Crystal, Space group, Case, Functional, Remark, Result, experiment
ZrTaCN, P3m1, -, DFT-PBEsol, -, unit-cell edge length a 3.113 Å; c-axis length 5.418 Å; density 10.89 g/cm^3; average distance from each atom to its closest neighbor 2.223 Å, -
alpha-gallium nitride, -, under an applied pressure of 3 GPa, DFT-PBEsol, -, unit-cell edge length a 3.167 Å; c-axis length 5.160 Å; density 6.206 g/cm^3; average distance from each atom to its closest neighbor 1.936 Å; smallest first-neighbour distance of nitrogen 1.936 Å; longest N bond length in the first coordination shell 1.943 Å, "GaN (wurtzite, P63mc) at ambient pressure: a = 3.189, c = 5.186 Å (quoted experimental value), density 6.15 g/cm³"
tetragonal KLiTe, "P4/nmm, tetragonal", -, DFT-PBEsol, without LO-TO splitting, ω_max(Γ) 336 cm-1, -
hexagonal ScAuGe, "P63mc, hexagonal", "biaxially strained by +1% in the (0001) plane, cell otherwise fixed", DFT (LDA), doubtful, "near-Fermi-level density of states (DOS, window half-width ≈ 0.2 eV) 0.187 states/eV per atom", -
half-Heusler LiInSi, -, -, MACE-MPA-0+D3(BJ) (machine-learned potential), -, V/N 19.5 A^3/atom, -
InBN2, P-4m2, -0.5% biaxial strain in the (001) plane, DFT-PBEsol, -, ε_⊥ (normal to the (001) plane) 0.358 %, -
D019 trititanium aluminide, -, under an applied pressure of 3 GPa, PET-OMAD-S (machine-learned potential), -, bulk modulus 118 GPa, Ti3Al (P63/mmc) at ambient pressure: bulk modulus 113 GPa
B1 lithium chloride, -, under an applied pressure of 2.5 GPa, DFT-PBE, without LO-TO splitting, ω_max(Γ) 215 cm-1, "LiCl (Fm-3m): highest zone-centre phonon 201 cm⁻¹ (film, far-infrared transmission)"
L21 ZrCu2In, -, -, PET-OMAD-S (machine-learned potential), without LO-TO splitting, ω_max(Γ) 191 cm-1, -
Hf2TiC2N, P3m1, -, DFT-PBEsol, -, V/N 11.3 A^3/atom, -
merenskyite (palladium ditelluride), -, -1.2% (0001) biaxial strain, DFT-PBE, -, "near-Fermi-level density of states (DOS, window half-width ≈ 0.2 eV) 0.507 states/eV per atom; mean Fermi velocity ⟨v_F⟩ 6.268 10⁵ m/s; elastic strain energy 2.539 meV/atom; average in-plane normal stress (+ tensile, − compressive) -1.336 GPa", -
tetragonal InAlP2, "P-4m2, tetragonal", under uniaxial strain of -2.4% in the [100] direction, HSE06@PBE, -, calculated smallest valence-to-conduction band gap at the same k-point 2.377 eV, "Al0.5In0.5P (alloy, F-43m): smallest direct gap 2.61 eV (film, 6e+17 carriers per cm³, p-type cladding layer in laser structure, photoreflectance)"
rhombohedral aluminum carbide, -, under an applied pressure of 2 GPa, DFT-PBEsol, without LO-TO splitting, ω_max(Γ) 868 cm-1, "Al4C3 (R-3m) at ambient pressure: highest zone-centre phonon 864.4 cm⁻¹ (powder, Raman)"
monoclinic Mg3CdTe4, "Cm, monoclinic", -, DFT-PBEsol, -, V/N 33.6 A^3/atom, -
3C-SiC, F-43m, -, DFT-PBEsol, -, ν_VRH 0.169; empirical Vickers hardness estimate 28.37 GPa; longitudinal acoustic velocity (polycrystalline average) 12.10 km/s; shear sound speed (polycrystalline) 7.637 km/s; Debye characteristic temperature from elastic data 1149 K, "Poisson's ratio 0.16 (β, cubic, polycrystal, CVD material), microindentation hardness 2500 kgf/mm² (β, cubic), longitudinal speed of sound 11.2 km/s (cubic), Debye temperature 1200 K (3C, quoted as acoustic-phonon Debye temperature, approximate); SiC (phase not stated): transverse speed of sound 7.74 km/s (ceramic, SiC-B grade, density 3.23 g/cm3)"
tetragonal TiNbH4, "P4/mmm, tetragonal", -, DFT-PBE, -, V/N 7.6 A^3/atom, -